mBJ gives orthorhombic Zn$_3$TeSe$_2$ (No. 24) a median of the optical transition energies of 5.062 eV.

GGA-PBEsol predicts that a substitutional tantalum impurity at the scandium site (Ta$_\text{Sc}$) (site 1 of 2) in bixbyite Sc$_2$O$_3$ (1/16 substitution) (remark: doubtful) has a total spin magnetic moment of the cell of 1.906 μ_B.

GGA-PBEsol predicts that a neutral Ge vacancy in ZnGeN2 (R3m) (28-atom cell) (remark: doubtful: the moment doesn't fit the electron count, so bands are partly filled on this k-mesh) has a total spin magnetic moment of the cell of 1.778 μ_B and a largest local spin magnetic moment μ$_{spin}$ of 0.740 μ_B.

PET-OMAD-S (machine-learned potential) predicts that tetragonal HfPt$_2$ (No. 139) has an elastic constant C$_{44}$ of 72.37 GPa and a VRH Poisson's ratio of 0.370.

TM predicts that a substitutional zirconium impurity at the yttrium site (Zr$_\text{Y}$) in cubic LaYOs$_4$ (No. 216) (1/4 substitution) has a DOS near E$_F$ (about ±0.4 eV) of 1.059 states/eV per atom.

r²SCAN gives a substitutional germanium impurity at the indium site (Ge$_\text{In}$) in a sheet of InS (1/18 substitution) a unit cell dimension a of 3.890 angstrom, a geometric thickness (center to center of the outermost atoms) of 5.138 angstrom, a doped-site bond distance d$_{avg}$, averaged over the 4 nearest neighbours of 2.512 angstrom and a ΔA$_{atom}$/A$_{atom}$ of 0.090 %.

Experimentally, Al0.8In0.2N (alloy, P63mc) has a band gap of 4.24 eV (film, along c, 300 K, spectroscopic ellipsometry). DD-RSH-CAM predicts that a neutral nitrogen vacancy defect (Vac$_\text{N}$) (next to 2 Al and 2 In) in orthorhombic InAl$_4$N$_5$ (No. 44) (periodic cell with 50 atoms) has a calculated width of the largest electronic gap close to E$_F$ of 2.489 eV, a calculated HOMO-LUMO gap of 1.673 eV, a total spin magnetic moment of the cell of 1 μ_B and a largest local spin magnetic moment μ$_{spin}$ of 0.047 μ_B.

When InSe (rhombohedral gamma, R3m) is measured, the band gap is 1.34 eV (few layers, 12 nm, photoluminescence). rev-vdW-DF2 gives a two-dimensional structure of γ-InSe (No. 160) (2 layers thick) a calculated VBM–CBM gap of 0.9 eV.